DFT results

According to r2SCAN, the (111) surface of Ba3Sr9Bi4I4Br8 (space group C2/m) has a γ_surf of 0.25 J m-2. According to the study of a defect (r²SCAN, against HSE06's band edges, with one trapped carrier's self-interaction removed), a Se dopant on a Br site in Sr₃SbBr₃ (space group #51) has a ΔHf of the defect at EF = E_VBM + Eg/2 in its most favorable growth limit of 0.68 eV. According to HSE06, diaspore-type scandium oxyhydroxide has a calculated minimum direct band gap of 6.62 eV. At the HSE06 level, KYGeO₄ (space group #62) shows a calculated band gap of 5.66 eV. At the r2SCAN level, the (120) surface of LaNi2Zn3 (space group Amm2) (no spin) shows a work function φ of 3.48 eV. According to derived from HSE06, and from the study of self-trapping (r²SCAN, with the carrier's self-interaction removed), with any spin-orbit correction, K₂TiGeO₅ (space group #129) has a calculated bandgap with any SOC correction, minus the depth of the electron polaron level of 2.88 eV. According to r2SCAN, HfSnO₄ (space group #65) has a ρ of 8.09 g cm⁻³, an energy above the lowest-energy combination of other phases of 26 meV atom⁻¹ and a cohesive energy per atom of 6.31 eV atom⁻¹. At the r²SCAN+rVV10 level, a (112̄1) slab of Ca₂ThF₆ (space group #194) (remark: may be polar) shows a γ_surf of 0.65 J m-2. At the r²SCAN+rVV10 level, the (210) surface of Nb3Al2C (space group P4132) shows a γ_surf of 2.84 J m-2. At the HSE06 level, TlV3O8 (space group P21/m) shows a calculated minimum direct band gap of 2.62 eV and a calculated band gap including spin-orbit coupling of 2.62 eV. According to r2SCAN, CaScGaSiO₆ (space group #14) has a shear modulus G of 63 GPa and a modulus of elasticity of 160 GPa. At the r2SCAN level, barium carbide (BaC₂) (space group #136) shows a magnetic moment per atom of 0.00 Bohr magnetons per atom. According to r2SCAN, a (100) slab of cubic strontium molybdate(IV) has a γ_surf of 1.31 J m-2. According to PBEsol, a (010) slab of Hf₆ReZn₅ (space group #65) has a γ_surf of 1.95 J m-2. At the r2SCAN level, PbHf7O15 (space group P21) shows a compression modulus of 166 GPa. According to r2SCAN, Lu5Pd4Zr10N20 (space group C2/m) has a ρ of 7.66 g cm⁻³, a cohesive energy per atom of 6.37 eV atom⁻¹ and a density of states at the Fermi energy of 0.282 per eV per atom. According to PBEsol, a (011̄2) slab of BaHf₂N₃ (space group #164) has a work function φ of 1.86 eV. At the PBEsol level, Na9O3(PO4) (space group P-4m2) shows a ρ of 2.13 g cm⁻³. According to r2SCAN, a (312) slab of Sc₂Hf₂ZrSi₃ (space group #63) has a γ_surf of 1.78 J m-2. At the HSE06 level, germanium arsenide (GeAs) (space group #15) shows a calculated band gap of 1.82 eV. When GeAs (monoclinic layered, C2/m) is measured, the band gap is 0.8 eV (single crystal, 77 K, scanning tunnelling spectroscopy). At the r2SCAN level, sodium digermanate (Na₂Ge₂O₅) (space group #46) shows a compression modulus of 130 GPa. At the a learned potential, on slabs that it relaxed and DFT didn't level, hcp hafnium (space group #194) shows an area-weighted surface energy of the Wulff shape (MLIP-relaxed slabs, no DFT relaxation) of 2.09 J m-2, an area fraction of the dominant facet family in the Wulff shape (MLIP-relaxed slabs, no DFT relaxation) of 45 %, a flatness of the Wulff polyhedron based on surface slabs relaxed only with a machine-learned force field of 1, an equilibrium crystal shape (ECS) elongation from MLFF-relaxed slabs without DFT relaxation of 1.01 and an ECS sphericity from MLFF-relaxed slabs without DFT relaxation of 0.97. According to r²SCAN+rVV10, the (0001) surface of Zr4C3Bi2 (space group P-3m1) has a work function φ of 4.32 eV. At the r2SCAN level, Bi2Mg6O9 (space group P-1) shows a compression modulus of 92 GPa. At the r2SCAN level, Sr₂La₂O₅ (space group #166) shows a ρ of 5.78 g cm⁻³, an energy above the lowest-energy combination of other phases of 28 meV atom⁻¹ and a cohesive energy per atom of 6.18 eV atom⁻¹. According to r2SCAN, CaThPd₆B (space group #160) has a magnetic moment per atom of 0.00 Bohr magnetons per atom. According to HSE06, Ti₄WO₁₁ (space group #11) has a calculated band gap of 2.82 eV. At the r2SCAN level, MoB₂O₆ (space group #13) shows a magnetic moment per atom of 0.00 Bohr magnetons per atom. At the r2SCAN level, CuIn4Nb5O20 (space group P2/c) shows a magnetic moment per atom of 0.00 Bohr magnetons per atom. According to r2SCAN, Sr2SnGeS4 (space group Cm) has a ρ of 3.82 g cm⁻³, an energy above the lowest-energy combination of other phases of 47 meV atom⁻¹ and a cohesive energy per atom of 4.23 eV atom⁻¹. According to r2SCAN, a (110) slab of PdTeO₄ (space group #65) has a γ_surf of 0.44 J m-2. According to r2SCAN, NaAg₃O₄ (space group #47) has a magnetic moment per atom of 0.00 Bohr magnetons per atom.